DFT results

Bi2MnTe4 in R-3m, #166 / r2SCAN0 / lattice constant a 4.332 Å / lattice constant c 42.663 Å; vs lab value: a = 4.328, c = 40.912 Å (single crystal, single-crystal X-ray diffraction)
Mg3N4SiSr in I4_1/a, #88 / DFT-LDA / lattice constant a 11.388 Å / lattice constant c 13.402 Å; vs lab value: a = 11.495, c = 13.512 Å (293 K, diffraction)
Heusler Co2FeGe in Fm-3m / revPBE / lattice constant a 5.778 Å; vs lab value: a = 5.743 Å
δ-CsPbI3 in Pnma / SCAN / lattice constant a 10.592 Å / lattice constant b 4.829 Å / lattice constant c 17.932 Å; vs lab value: a = 10.455, b = 4.801, c = 17.773 Å (powder X-ray diffraction, on the paper's own axes)
Al3F14Na5 in P4/mnc, #128 / rev-vdW-DF2 / lattice constant a 7.031 Å / lattice constant c 10.468 Å; vs lab value: a = 7, c = 10.39 Å (chiolite, powder, 298 K, X-ray diffraction)
Cs2PdSe8 in I4_1/acd, #142 / SCAN / lattice constant a 15.136 Å / lattice constant c 13.077 Å
Fe2Ta in P6_3/mmc, #194 / revTPSS / lattice constant a 4.724 Å / lattice constant c 7.792 Å; vs lab value: a = 4.816, c = 7.868 Å (C14)
CsCl-type TmCd in Pm-3m / r2SCAN+rVV10 / lattice constant a 3.647 Å; vs lab value: a = 3.66 Å
TlSe-type STl / LAK / lattice constant a 8.089 Å / lattice constant c 7.041 Å; vs lab value: a = 7.79, c = 6.8 Å (TlSe type (B37), tetragonal, X-ray diffraction)
A15 Mo3Ga in Pm-3n / BEEF-vdW / lattice constant a 4.974 Å; vs lab value: a = 4.945 Å (A15)
Cs2SnP2Se6 in P21/c / r2SCAN+D3 / lattice constant a 10.096 Å / lattice constant b 12.803 Å / lattice constant c 11.318 Å / cell angle β 94.36 degrees
AlGdO3 perovskite in Pnma, #62 / r2SCAN+rVV10 / lattice constant a 5.287 Å / lattice constant b 7.425 Å / lattice constant c 5.237 Å; vs lab value: a = 5.29, b = 7.44, c = 5.25 Å (powder XRD, on the paper's own axes)
Co3Lu in R-3m, #166 / r2SCAN meta-GGA / lattice constant a 4.978 Å / lattice constant c 23.590 Å; vs lab value: a = 4.955, c = 24.101 Å (PuNi3 type, X-ray diffraction)
CrB-type NiPr / rVV10 / lattice constant a 3.897 Å / lattice constant b 10.734 Å / lattice constant c 4.380 Å; vs lab value: a = 3.831, b = 10.543, c = 4.369 Å (diffraction, on the paper's own axes)
ilmenite BiNaO3 / r2SCAN meta-GGA / lattice constant a 5.586 Å / lattice constant c 15.893 Å; vs lab value: a = 5.567, c = 15.989 Å (diffraction)
MgAgAs-type ErPdSb / revPBE+D3 / lattice constant a 6.448 Å; vs lab value: a = 6.472 Å (single crystal, single-crystal X-ray diffraction)